compound, space group, system, theory, remark, result, measured
In2AlNAs2, P3m1, -, r²SCAN, -, mean atomic volume 22 Å^3/atom, -
TaIrRhZn, I-4m2, -, r²SCAN, without LO-TO splitting, maximum zone-center phonon frequency (no LO-TO splitting) 203 1/cm, -
Sc2ZrTe4, Cmmm, -, r²SCAN, -, enthalpy of formation -1.3 eV per atom, -
Pb4C3Ge, I-42m, -, vdW-DF-cx, -, enthalpy of formation 1.3 eV per atom, -
K2TlInO4, P2/m, -, DD-RSH-CAM+SOC, -, computed minimum direct energy gap 3.893 eV, -
LiVTe2, P63/mmc, -, LAK, doubtful: the gap is so narrow that the bands may be inverted, directionally averaged hole effective mass (harmonic mean) 1.454 m₀, -
HfAg2Au, I4/mmm, cell parameters taken from TiAg2Au, PBEsol+SOC, -, DOS within ~0.2 eV of E_F 0.505 states/eV per atom, -
CaZnAl6, P4/mmm, -, r²SCAN, -, resistivity ρ at 300 K 27 micro-ohm cm, -
TiNbAl2, Pmn21, -, rSCAN, doubtful: it includes the strain energy of another functional's geometry, enthalpy of formation -0.4 eV per atom, -
Rb2CuAuC4, Pmmm, at 1.5 GPa, HSE, -, lowest optical phonon frequency at Γ (imaginary shown as negative) 27.20 1/cm, -
Ga3Al5As4Sb4, R3m, -, PBE0, -, computed minimum direct energy gap 1.202 eV, -
CdSnPAs, I212121, +2% biaxial strain in the (100) plane, N12, -, mean atomic volume 27 Å^3/atom, -
B3N2P, Imm2, -, GFN1-xTB (tight binding), -, "Hill shear modulus 230.3 GPa; aggregate Young's modulus Y (VRH) 538.7 GPa; Poisson's ratio (Voigt–Reuss–Hill average) 0.170; theoretical Vickers hardness (H_v, empirical model) 34.77 GPa; polycrystalline P-wave velocity 13.35 km s⁻¹", -
AlB2P3, P3m1, -, GGA-PBEsol, without LO-TO splitting, maximum zone-center phonon frequency (no LO-TO splitting) 747 1/cm, -
ZrRu2N3, P4/mmm, -, r2SCAN+rVV10, -, net spin moment 0.3 μ_B/atom, -
Hf2PdCu2, I4/mmm, -, AM05, doubtful: it includes the strain energy of another functional's geometry, enthalpy of formation -0.3 eV per atom, -
SbGa3N3As, P3m1, -, r²SCAN, -, DOS within ~0.2 eV of E_F 0.217 states/eV per atom, -
SrCdF4, I41/a, -, PET-MAD-S 1.6+D3(BJ) (machine-learned potential), doubtful, enthalpy of formation -3.4 eV per atom, -
H2InI3Br2, P1, -, GW (G₀W₀@r2SCAN), -, computed band gap 4.6 eV, -
zincblende BeO, -, -, SCAN+rVV10, -, mean atomic volume 7 Å^3/atom, BeO (P63mc): volume 6.90 Å³/atom (diffraction)
VSb2, I4/mcm, cell parameters taken from FeSb2, PBEsol+SOC, -, DOS within ~0.2 eV of E_F 0.904 states/eV per atom, -
CuAgB2S4, I-4, -1.2% (100) biaxial strain, r2SCANh, -, computed band gap 2.7 eV, -
Zr2InN, P63/mmc, -, r²SCAN, -, lowest optical phonon frequency at Γ (imaginary shown as negative) 66.08 1/cm, -
Cu2PtIn, I4/mmm, -, GGA-PBEsol, -, elastic stiffness coefficient c13 149.8 GPa; elastic stiffness coefficient c33 167.8 GPa; elastic stiffness coefficient c44 65.17 GPa; direction-averaged Drude plasma frequency 7.897 eV; ab-plane unscreened plasma frequency 7.847 eV; ⟨ρλ⟩ (orientational average) 7.920 10⁻¹⁶ Ω m², -
InS, R-3m, +4.5% shear strain between [11-20] and [0001], r2SCANh, -, computed band gap 1.8 eV, "unstrained InS (orthorhombic, Pnnm): band gap 2.07 eV (4.2 K)"
Zn3Ag3Al2, P-62m, -, PET-OMAD-S (machine-learned potential), -, lowest optical phonon frequency at Γ (imaginary shown as negative) 31.04 1/cm, -
Al4NSb3, I-42m, "+4.5% uniaxial deformation along [110], cell otherwise fixed", r²SCAN, -, computed minimum direct energy gap 0.462 eV, -
LuSc3O6, R3, -, GGA-PBEsol, -, ε(0) 19, -
cubic MgO2, -, -, EV93, -, computed minimum direct energy gap 4.426 eV, "MgO2 (Pa-3): optical gap 4.41 eV (nanostructure, UV-Vis absorption)"
SnPb3STe3, Pmm2, -, GGA-PBEsol, -, computed band gap 0.2 eV, -
HfMo3C4, Cmmm, -, HISS, -, B_0 359 GPa, -
ZrAuGa, F-43m, "+1.5% uniaxial deformation along [001], cell otherwise fixed", r²SCAN, -, strain energy 2.415 meV per atom; uniaxial stress (tension positive) 2.568 GPa, -